crystal; method; bulk modulus [GPa]; expt.
mullite-type Bi2Ga4O9; AM05; 90; bulk modulus 102 GPa (synchrotron powder XRD in diamond anvil cell)